Calculated properties

| Crystal | Space group | Case | Functional | Remark | Result | lab value |
|---|---|---|---|---|---|---|
| hexagonal lanthanum gold germanide (LaAuGe) | P-6m2, no. 187 | - | M06-SX | - | electronic density of states near the Fermi level (within about 0.2 eV) 0.340 states/eV per atom; Fermi-surface average of v_F 6.301 10⁵ m/s | - |
| orthorhombic magnesium sulfate | Cmcm, no. 63 | - | LDA | - | volume 10.6 Å3/atom | volume 10.96 Å³/atom (4 K, diffraction) |
| orthorhombic indium gallium aluminum arsenide (InGa2AlAs4) | Amm2, no. 38 | -1% uniaxial strain along [100] | r²SCAN+D4 | - | volume 23.8 Å3/atom | - |
| tetragonal tin titanium oxide (Sn2TiO4) | P4_2/mbc, no. 135 | - | r2SCAN | - | volume 15.4 Å3/atom | - |
| orthorhombic SnCGeSi5 | Pmm2, no. 25 | - | HSE06 | - | volume 19.0 Å3/atom | - |
| cubic Mo3Co intermetallic | Pm-3n, no. 223 | - | MS1 | - | volume 14.4 Å3/atom | - |
| monoclinic rubidium aluminum gallium oxide (Rb3AlGa2O6) | C2/m, no. 12 | - | HSE06 | - | volume 12.7 Å3/atom | - |
| monoclinic mercury zinc cadmium selenide (HgZnCdSe3) | Cc, no. 9 | +2% uniaxial strain along [010] | r²SCAN+D3(BJ)-ATM | - | calculated band gap E_g 0.56 eV | - |
| MgBe2Sb2 | P-3m1 | - | PBEsol | without LO-TO splitting | ω_max(Γ) 428 cm⁻¹ | - |
| monoclinic gallium scandium aluminum nitride (GaSc2Al2N5) | C2, no. 5 | - | HISS | - | electron band mass 0.97 m_e | - |
| 2H β-gallium selenide | - | at 0.5 GPa | r²SCAN+D3(BJ) | - | κ_l,avg (300 K) 19.02 W/m·K; lattice thermal conductivity κ_⊥ (normal to c) at room temperature 27.23 W/m·K; c-axis component of the lattice thermal conductivity tensor at room temperature 2.604 W/m·K; average lattice thermal conductivity of the isotopically pure crystal at room temperature 20.12 W/m·K | GaSe (P-6m2) at ambient pressure: thermal conductivity 16.2 W/(m K) (single crystal, in the basal plane, 300 K, read from curves of Guseinov & Rasulov 1966), thermal conductivity 2 W/(m K) (single crystal, along c, 300 K, read from curves of Guseinov & Rasulov 1966); GaSe (phase not stated) at ambient pressure: thermal conductivity 9 W/(m K) (in the basal plane) |
| monoclinic CsH2N | Cm, no. 8 | - | HSE06 | - | lattice constant a 7.629 Å; lattice parameter b 5.004 Å; lattice constant c 4.384 Å; ρ 3.132 g cm⁻³; mean nearest-neighbor separation 1.515 Å; average distance from Cs to its 14 nearest neighbors 3.323 Å | CsH2N (P4/nmm): density 3.7 g/cm³ |
| monoclinic barium cyanamide | C2/m, no. 12 | - | PBEsol | - | Debye temperature derived from elastic moduli 197.4 K | - |
| tetragonal HfTi3C2N2 | P4/mmm, no. 123 | - | PBEsol | - | electronic density of states near the Fermi level (within about 0.2 eV) 0.313 states/eV per atom; shear modulus (VRH average) 202.8 GPa; isotropic Young's modulus in the Voigt–Reuss–Hill (VRH) scheme 487.9 GPa; stiffness matrix element C11 565.1 GPa; stiffness matrix element C12 122.3 GPa; stiffness matrix element C13 119.8 GPa | - |
| orthorhombic titanium vanadium carbide (TiVC) | Pmn2_1, no. 31 | - | BEEF-vdW | - | ΔE_f -0.56 eV per atom | - |
| Al3PAs2 | Pmm2 | - | r2SCAN | without LO-TO splitting | ω_max(Γ) 436 cm⁻¹ | - |
| orthorhombic lead cadmium sulfide (PbCd2S3) | Imm2, no. 44 | +4.5% uniaxial strain along [001], other dimensions held | HISS | - | calculated lowest direct band-gap energy E_dir 2.923 eV | - |
| GeIn2S2Te2 | R3m | - | rVV10 | - | volume 26.9 Å3/atom | - |
| trigonal cadmium zinc telluride (Cd2ZnTe3) | P3m1, no. 156 | - | CHGNet 0.3.0 (machine-learned potential) | - | volume 33.9 Å3/atom | - |
| Sn2InN | R-3m | - | RPA@r²SCAN | - | ΔE_f 0.30 eV per atom | - |
| Al4N3P | Cm | - | r2SCAN | - | ΔE_f -1.15 eV per atom | - |
| ZrPt2S2Te4 | P3m1 | +0.75% biaxial strain in the (0001) plane | r²SCAN+rVV10 | - | wavenumber of the lowest-lying optical phonon at the Brillouin zone centre (negative if imaginary) 24.78 cm⁻¹ | - |
| tetragonal YPd5Sn intermetallic | P4/mmm, no. 123 | - | LDA+SOC | - | electronic density of states near the Fermi level (within about 0.2 eV) 0.193 states/eV per atom | - |
| Cu3TaS3Te | R3m | - | GW (G₀W₀@HSE06) | - | calculated band gap E_g 2.81 eV | - |